| Crystal | Symmetry | Case | Theory | Remark | Result | expt. |
|---|---|---|---|---|---|---|
| TaBi2NaO6 | R3 | neutral vacancy on the Ta sublattice, 40-atom host supercell | OFR2 | - | calculated largest eigenvalue gap in the neighborhood of the Fermi level 1.959 eV; calculated HOMO-LUMO gap 0.000 eV | - |
| Cr3Co | Cmcm | - | r2SCAN | doubtful | magnetization M 0.77 μB per atom | - |
| SnY4SbS2 | P2/m | - | PBEsol | - | formation energy -1.52 eV atom⁻¹ | - |
| 2H-tantalum(IV) sulfide | - | I substituting for S, 1/16 substitution | r2SCAN+D3(BJ) | doubtful: the cells may differ in a second way, such as a distortion that only some of them made, so their differences needn't come from the stated change | D(E) averaged from about 0.4 eV below to about 0.4 eV above EF 0.464 states/eV per atom | - |
| PdGeS3 | - | In substituting for Pd in a sheet, 1 in 4 | r2SCAN | doubtful | electron work function 4.99 eV | - |
| cobalt metaborate | C2/c | Sb substituting for Co, dopant: Sb, 25% | r2SCAN+rVV10 | not the ground state | total spin moment ms of the cell 8 μ_B; largest atomic spin magnetic moment 2.509 μ_B | - |
| WCr3 | P4/mmm | neutral Cr vacancy (next to 8 Cr), 32-atom cell, W-rich | SevenNet-0 (machine-learned potential) | - | ΔEf 2.20 eV | - |
| Ru2SrGeAs | I4mm | neutral vacancy on the As sublattice, relative to the pure elements, supercell of 25 atoms | PBEsol | - | ΔEf 4.66 eV | - |
| Hf3TiBi2P2 | P3m1 | (11-20) surface, 7.5 Å film | PBEsol | - | surface energy σ 1.62 J m⁻² | - |
| SnPb4S4Se | C2/m | neutral native Sn interstitial, 30-atom host supercell | HSEsol | - | calculated HOMO-LUMO gap 0.177 eV | - |
| Ag2Pt7La3 | C2/m | neutral vacancy on the Pt sublattice (7-fold site), relative to the pure elements, supercell of 36 atoms | PBEsol | - | ΔEf 2.12 eV | - |
| InNiY2 | P4/mmm | - | MACE-MPA-0 (machine-learned potential) | - | C44 35.26 GPa; Hill-averaged Poisson ratio 0.293; longitudinal wave speed cL in a polycrystal 4.072 km s⁻¹; shear sound speed (polycrystalline) 2.202 km s⁻¹; elastic Debye temperature θD 257.0 K | - |
| Mg2CdHgTe4 | P3m1 | - | r2SCAN+D3(BJ)+SOC | - | hole effective mass (harmonic mean over directions) 0.174 m₀ | - |
| TiMo2Si2C5 | R3m | neutral Ti vacancy, 40-atom cell | HSEsol | - | D(E) averaged from about 0.4 eV below to about 0.4 eV above EF 0.274 states/eV per atom | - |
| NbTa2CN2 | P3m1 | Zr substituting for Nb, 1/4 substitution | PBEsol | - | energy of substitution 0.26 eV | - |
| Al3CoTa2 | R-3m | - | PBEsol | - | volume per atom 14.4 Å^3/atom | - |
| Sn2Pd4Ca | I4/mcm | - | PBEsol | - | D(E) averaged from about 0.4 eV below to about 0.4 eV above EF 0.395 states/eV per atom | - |
| Ga2TeSe | P-6m2 | neutral Ga vacancy (next to 1 Ga and 3 Se), 32-atom cell | rev-vdW-DF2 | - | mean outward NN displacement Δr around the defect 0.067 Å; maximum host-atom displacement Δr_max 0.762 Å | - |
| Zn2Ti3O(001) surface | P4132 | slab thickness = 5.1 Å | PBEsol+DMFT | - | calculated bandgap 0.00 eV | - |
| Sn5S6Se4 | P-3m1 | neutral vacancy on the S sublattice (site 2 of 3), 45-atom host supercell | RS-DDH | - | calculated largest eigenvalue gap in the neighborhood of the Fermi level 1.292 eV; calculated HOMO-LUMO gap 1.292 eV | undoped SnS1.2Se0.8 (alloy, P-3m1): band gap = 1.71 eV (300 K, piezoreflectance) |
| HgCd2SSe2(11-20) surface | P3m1 | slab thickness = 4.3 Å | PBEsol | - | electron affinity (EA) 3.98 eV | - |
| NiRuY2 | P4/mmm | Ta substituting for Y, 1/16 substitution | r2SCAN | - | energy of substitution 0.23 eV | - |
| GaCoRhFe | F-43m | - | HISS | - | magnetization M 1.25 μB per atom | - |
| Sn4AgPd2 | R-3m | - | LDA | - | D(E) averaged from about 0.4 eV below to about 0.4 eV above EF 0.386 states/eV per atom | - |